{"compound": "Sr2AsI", "space_group": "R-3m", "method": "DD-PBE0+SOC", "calculated band gap [eV]": 2.45}
{"compound": "RbSnAs", "space_group": "P3m1", "method": "HSE06", "calculated band gap [eV]": 0.67}
{"compound": "tetragonal AgCuHgGeS4", "space_group": "I-4", "system": "on the lattice of AgCuHgSnS4", "method": "B3PW91", "calculated band gap [eV]": 1.23}
{"compound": "tetragonal ordered Mg0.5Zn0.5O", "space_group": "I41/amd", "observed": "Mg0.5Zn0.5O (alloy, P63mc): band gap = 4.5 eV (film)", "method": "evGW@r²SCAN", "calculated band gap [eV]": 5.07}